| crystal | space group | system | method | remark | result | experiment |
|---|---|---|---|---|---|---|
| CO2-I | - | - | rVV10 | without LO-TO splitting | highest Γ-point phonon frequency 2298 cm^-1 | CO2 (alpha-CO2 (cubic), Pa-3): highest zone-centre phonon 2344 cm⁻¹ (film, 65 K, infrared transmission spectroscopy) |
| CuCd7 | Fmmm | - | DFT-r2SCAN | doubtful: it relaxed to a cell whose proportions differ from the given one's by over 8% | electronic density of states near the Fermi level (within about 0.2 eV) 0.318 states/eV per atom | - |
| TiScO3 | Pm-3m | - | WC | - | electronic density of states near the Fermi level (within about 0.2 eV) 0.547 states/eV per atom | - |
| antiperovskite SnY3C | - | - | DFT-HSE06 | - | computed bandgap energy 0.0 eV | - |
| Na2Hg2CaBi2 | R-3m | -2% biaxial strain in the (0001) plane | r2SCAN+SOC | - | electronic density of states near the Fermi level (within about 0.2 eV) 0.335 states/eV per atom | - |
| NiCo2Ti3 | C2/c | -0.75% axial strain in the [001] direction | DFT-PBEsol | - | volume 13 Å³/atom | - |
| Sn9Si7 | P3m1 | under 6 GPa pressure | GFN1-xTB (tight binding) | - | volume 26 Å³/atom | - |
| C11H17NO3 | P1 | -1.5% axial strain in the [001] direction | rVV10 | doubtful | orientationally averaged effective hole mass (harmonic average) 4.386 m_0 | - |
| VFeCoPt | Pmmm | - | PBEsol+SOC | doubtful | magnetic moment 0.4 Bohr magnetons per atom | - |
| ScLaOTe2 | P4/nmm | - | MACE-MPA-0 (machine-learned potential) | - | volume 26 Å³/atom | - |
| NiW4 | I4/m | biaxial ε∥ = -2%, (001) plane | DFT-r2SCAN | - | lattice strain perpendicular to the (001) planes 2.603 % | - |
| W | - | -1% axial strain in the [110] direction | DFT-r2SCAN | - | volume 16 Å³/atom | unstrained W (Im-3m): volume 15.85 Å³/atom (298 K, diffraction) |
| Zn2HgMg3S6 | P1 | P1 configuration, 50% heteroatomic pairs | DFT-PBEsol | - | effective mass of electrons 0.21 m_0 | - |
| chalcopyrite CdGeP2 | - | - | DFT-r2SCAN | - | volume 22 Å³/atom | volume 22.15 Å³/atom (diffraction) |
| Pt2MnSe6 | C2/m | AFM, alternating (010) planes | DFT-HSE06 | - | magnetic moment 0.0 Bohr magnetons per atom | - |
| Hg6PbZnSe8 | Pm | - | DFT (LDA) | - | computed bandgap energy 0.0 eV | - |
| Ta2CoMo6 | C2/m | - | HSE12s | - | computed bandgap energy 0.0 eV | - |
| CuCsSe | P63/mmc | keeping the TlCuSe lattice | DFT-PBEsol | - | bulk elastic modulus 84 GPa | - |
| CuYTe2 | C2/m | - | HSE12s | - | effective mass of electrons 0.54 m_0 | - |
| Nb8Au | I4/mmm | - | HSE12s | - | volume 18 Å³/atom | - |
| C6H4F8N2O6 | P-1 | - | rVV10 | - | enthalpy of formation -0.8 eV/atom | - |
| Ni4Pt4Mn3 | Immm | biaxial ε∥ = -1.5%, (001) plane | SevenNet-l3i5 (machine-learned potential) | not the ground state; doubtful: it relaxed to a cell whose proportions differ from the given one's by over 8% | volume 13 Å³/atom | - |
| La2GeCl2 | R-3m | biaxial ε∥ = +1.6%, (0001) plane | MVS | - | computed Eg^dir 1.042 eV | - |
| In3NAs2 | P3m1 | under 1 GPa pressure | DFT-HSE06 | - | computed bandgap energy 0.0 eV | - |
| C48H20Cl4 | P-1 | - | PET-MAD-S 1.6+D3(BJ) (machine-learned potential) | without LO-TO splitting | highest Γ-point phonon frequency 3234 cm^-1 | - |
| TiScNa2O4 | P2/m | biaxial ε∥ = +2.4%, (001) plane | MACE-MPA-0 (machine-learned potential) | - | strain energy 9.593 meV atom⁻¹; average in-plane normal stress (+ tensile, − compressive) 5.373 GPa | - |
| SnNa2Cl4I2 | I4/mmm | - | evGW0@r2SCAN | - | computed Eg^dir 4.253 eV; median optical transition energy E_med 10.23 eV | - |
| Cd3Sn2Se2Te3 | R-3m | - | DFT-PBEsol | - | volume 27 Å³/atom | - |
| Al5GaP5As | P3m1 | under biaxial strain of -3.6% in the (0001) plane, other dimensions fixed | DFT-r2SCAN | - | orientationally averaged effective hole mass (harmonic average) 0.396 m_0; strain energy 40.31 meV atom⁻¹; average in-plane normal stress (+ tensile, − compressive) -9.212 GPa | - |
| Ta2Nb4As3N3 | Cm | - | SOGGA | doubtful: it includes the strain energy of another functional's geometry | enthalpy of formation -0.7 eV/atom | - |
| Sn2Ge13Si | P3m1 | +1.8% shear strain between [0001] and [11-20] | AM05 | - | computed bandgap energy 0.0 eV | - |
| Nb2BiS6 | C2/m | -1.5% biaxial strain in the (001) plane, other dimensions held | HSE12s | - | computed bandgap energy 0.0 eV | - |